PBEsol gives a wurtzite BP(10-10) slab (11.0-Å-thick slab) an ionization potential of 5.0 eV. PW91 gives a PtSiZr(0 0 1) slab (space group #62) (11.3-Å-thick slab) (remark: doubtful: it includes the strain energy of another functional's geometry) a surface energy of 2.2 J m⁻². PBEsol gives a Mo3TaTi2(0 1 0) slab (space group #65) (6.9-Å-thick slab) a N(E) within ~0.2 eV of EF of 1.157 states/eV per atom. MEAM (force field) gives B20 AlPt (space group #198) a mean atomic volume of 15 Å³/atom. PBE0@PBE gives a slab cut parallel to the (0001) plane of O2Si (around 9 angstroms thick, outermost oxygen swapped out for sulfur) an EA of 3.5 eV. revPBE predicts that the H_i^× defect in N8SiTi5 (space group #82) (vs. pure elements, 28 atoms/cell) (remark: doubtful: it includes the strain energy of another functional's geometry) has an E_form of 0.3 eV. PBE gives Ga2InP3 (space group #36) a mean atomic volume of 23 Å³/atom. Experimentally, bulk BaZrS3 (Pnma) has a band gap of 1.88 eV (powder, diffuse reflectance). HSE06@PBE predicts that the (11-20) surface of BaZrS3 (space group P3m1) (8.9 Å film) has a theoretical direct gap Eg,dir of 2.783 eV. PBEsol predicts that the P_As defect in As2Mn2Sr (space group #164) (1 out of 12) (remark: not the ground state) has a N(E) within ~0.4 eV of EF of 0.776 states/eV per atom, a degree of spin polarisation around EF of -4.51 %, a total spin magnetic moment of the cell of 27.43 μ_B and a maximum local spin moment of 2.415 μ_B. PBE+D3(BJ) predicts that a 2D sheet of MoSSe (space group #186) (N = 3 layers) has a cleavage energy of 0.6 J m⁻². RPBE predicts that Be3SSe2TeZn (space group #8) has a mean atomic volume of 20 Å³/atom. PET-OMat-S (machine-learned potential) predicts that AlAs3GaIn (space group #44) has a mean atomic volume of 26 Å³/atom. Experiment gives undoped HfO2 (monoclinic, P21/c) a band gap of 6.0 eV (approximate). PBEsol gives the N_O defect (3-fold site) in monoclinic HfO2 (6.25% N doping) a theoretical largest spacing between adjacent energy levels near the Fermi level of 2.729 eV and a theoretical energy gap between occupied and unoccupied states of 0.468 eV. Experiment gives Nb (Im-3m) a mean surface energy of 2.1 J/m² (high temperature, near melting point). LDA gives a Nb(0 0 1) slab (space group #229) (19.6-Å-thick slab) a surface energy of 2.7 J m⁻². PET-OMat-S (machine-learned potential) predicts that LiLaVO4 (space group P4/nmm) has a mean atomic volume of 12 Å³/atom. WC predicts that the (10-10) surface of NaSrAs (space group P-62m) (13.5 Å film) (remark: doubtful: it includes the strain energy of another functional's geometry) has a surface energy of 0.8 J m⁻².